First-principles data

Al3InAs4 [P-43m], +1% uniaxial strain along [110], other dimensions held by HSE06@PBE → theoretical band gap 1.78 eV
NiAg9 [P-6m2] by EAM (force field) → lowest optical-branch frequency at the BZ center (negative for an imaginary mode) 21.18 cm-1
Ti3NbCo12 [Cmmm], -2.25% biaxial strain in the (010) plane by PBEsol → electronic density of states near the Fermi level (within about 0.4 eV) 1.216 states/eV per atom, strain energy E_s 18.86 meV atom⁻¹, average in-plane normal stress (+ tensile, − compressive) -12.12 GPa
vanadium dioxide (VO2) [P42/mnm], on the lattice of SnO2 by HSEsol → highest spin magnetic moment among all atomic sites 0.998 μ_B
Ag3Cu3Sn2 [Pmm2], -0.75% biaxial strain in the (001) plane by PBEsol → d_max from Cu to its first coordination shell 3.075 Å, (001) out-of-plane strain 1.100 %
14H-silicon carbide, -1.5% biaxial strain in the (10-10) plane by PBE+D3 → electron effective mass m* 0.45 mₑ [measured: unstrained SiC (α, P63mc): electron mass = 0.6 m_e (averaged effective mass)]
BaSrZn2O2S2 [Amm2], -2.25% biaxial strain in the (001) plane by PET-OMat-S+D3(BJ) (machine-learned potential) → volume per atom 18.0 Å³/atom
Al2AsSb [R3m] by PBE → reciprocal of the direction-averaged inverse hole effective mass 0.177 mₑ, G_Hill 33.06 GPa, aggregate Young's modulus Y (VRH) 82.91 GPa, elastic stiffness c11 104.7 GPa, elastic stiffness c12 33.29 GPa
L12 TaIr3 [Pm-3m] by PET-MAD-S 1.6 (machine-learned potential) → volume per atom 14.9 Å³/atom [measured: volume = 14.70 Å³/atom (diffraction)]
lithiophilite (lithium manganese phosphate) by SCAN (remark: not the ground state) → highest spin magnetic moment among all atomic sites 4.570 μ_B [measured: ordered moment = 5.2 μB (olivine, for Mn, neutron diffraction)]
hexagonal yttrium orthoaluminate [P63/mmc], -0.8% uniaxial strain along [1-100] by PBEsol → theoretical minimum direct band gap 3.949 eV
Si2CGe [Cm], +2% biaxial strain in the (001) plane, other dimensions held by PBEsol (remark: doubtful) → strain energy E_s 9.592 meV atom⁻¹
Ti3Mo3Al2C4 [P-3m1], at 12 GPa by r2SCAN (remark: doubtful: the average over energy may be far from the value at the Fermi level itself, and can even change the other way) → electronic density of states near the Fermi level (within about 0.4 eV) 0.408 states/eV per atom
Mg4TeSeS2 [Cm] by HSE06 → theoretical band gap 2.85 eV
MoSSe [P63mc], +0.8% uniaxial strain along [1-100] by LDA (remark: doubtful) → electron effective mass m* 0.53 mₑ
Cd6S5Se [P3m1], +0.8% biaxial strain in the (10-10) plane by HSE06@PBE → theoretical band gap 1.62 eV
C15 ZrFe2 [Fd-3m] by RPBE (remark: doubtful: it includes the strain energy of another functional's geometry) → ΔH_f -0.24 eV per atom [measured: formation enthalpy = -75 kJ/mol (298.15 K, value recommended from a review of earlier thermodynamic measurements)]
Ba2BiNbO6 [P4/mmm], at 4 GPa by PBE → cell parameter a 4.282 Å, cell length c 8.544 Å, crystal density 7.129 g/cm³, average distance from each atom to its closest neighbor 2.247 Å, shortest center-to-vertex distance in the Nb coordination polyhedron 1.915 Å, d_max from Nb to its first coordination shell 2.141 Å
AgNiAsCl [R3m], at 20 GPa by r2SCAN → electronic density of states near the Fermi level (within about 0.2 eV) 0.436 states/eV per atom, average v_F 3.985 10⁵ m/s
Au3Cu [Pm-3m] by WC+SOC → average v_F 8.472 10⁵ m/s
cinnabar-type mercury(II) oxide, +1.5% biaxial strain in the (0001) plane by PBE+D3(BJ) → strain energy E_s 0.974 meV atom⁻¹, average in-plane normal stress (+ tensile, − compressive) 0.753 GPa
LiScAs2O7 [C2] by PBE → cell parameter a 6.890 Å, b-axis length 8.676 Å, cell length c 4.925 Å, crystal density 3.650 g/cm³, average distance from each atom to its closest neighbor 1.775 Å, conventional unit cell angle β 104.2 ° [measured: a = 6.79, b = 8.532, c = 4.845 Å (single crystal, 293 K, single-crystal X-ray diffraction, on the paper's own axes)]
TiNbN2 [C2/m], -3% biaxial strain in the (001) plane, other dimensions held by PBEsol → theoretical band gap 0.00 eV
boron arsenide (BAs) [P-6m2] by GFN1-xTB (tight binding) → lowest optical-branch frequency at the BZ center (negative for an imaginary mode) -224.4 cm-1